With PET-OMat-S (machine-learned potential), we obtain for cubic GaGd3O in Pm-3m a volume of 21.8 Å³/atom.
With PET-MAD-S 1.6 (machine-learned potential), we obtain for trigonal Ge3SeTe2 in P3m1 a volume of 26.4 Å³/atom.
With r²SCAN+D4, we obtain for Li6UO6 in R-3m a volume of 11.3 Å³/atom. Experiment gives Li6UO6 (R-3m) a volume of 11.35 Å³/atom (diffraction).
With hybrid DFT (HSE06), we obtain for orthorhombic TaSr2NO3 in Cmcm a volume of 14.7 Å³/atom.